compound; space group; system; theory; mean atomic volume [Å³ per atom]; lab value
copper(I) hexafluoroantimonate; R-3; -; SevenNet-0 (machine-learned potential); 15.0; -
Zr8NiPdGa2; P422; -; PBEsol; 19.2; -
CsRb3P2Cl10; Pmm2; -; PBEsol; 30.4; -
Hf4NiGaN2; P-6m2; -; PET-OMat-S (machine-learned potential); 15.0; -
MnFeCo2Pd4; Pmm2; -; PBEsol; 13.1; -
Y2BiO2; I4/mmm; +2.4% uniaxial strain along [100]; MACE-MPA-0 (machine-learned potential); 20.7; -
InGa2Al3P6; R3; -; PBEsol; 21.1; -
TiRh4ZnCdAl; P4mm; +3% uniaxial strain along [001]; PBEsol; 14.3; -
Ir3In4; R-3m; -; HSE06; 18.4; -
CdHg4Se3STe; C222_1; -2% biaxial strain in the (010) plane; Stillinger-Weber (force field); 27.9; -
Al6Se5S; P3m1; +3% biaxial strain in the (0001) plane; HSE06+D3; 25.7; -
Li8Ga; I4/mmm; -; PBEsol; 18.2; -
In5P2As3; I-4m2; -0.8% biaxial strain in the (110) plane; GFN1-xTB (tight binding); 27.3; -
Sr2Sc2O5; P4/mmm; -; PBEsol; 14.3; -
Ca3SiO; Imma; -1.5% biaxial strain in the (010) plane; MACE-MPA-0 (machine-learned potential); 21.1; unstrained Ca3SiO (Pnma): volume 20.98 Å³/atom (diffraction)
Ag2CeN2; P-3m1; -2.4% biaxial strain in the (0001) plane; PBEsol; 14.5; -
TiNb6Au; Amm2; -; PBEsol; 17.2; -
LiHfPd2; Fm-3m; -; LDA; 15.2; -
laitakarite (Bi4Se3); -; +1.2% uniaxial strain along [11-20]; vdW-DF3-opt2; 30.6; unstrained Bi4Se3 (R-3m): volume 30.08 Å³/atom (diffraction)
MoSe2; P-6m2; at 2 GPa; r²SCAN+D3(BJ); 20.2; -
In3NbP2Cl2; Fmm2; -; rev-vdW-DF2; 25.2; -
Pb4SnS2Se3; R-3m; -2% biaxial strain in the (0001) plane; CHGNet 0.3.0 (machine-learned potential); 28.2; -
Na2MnSnO4; P2/m; spins alternating (100) planes; r²SCAN; 11.8; -
Bi2TeI; R-3m; -2.4% biaxial strain in the (0001) plane; LDA; 35.2; -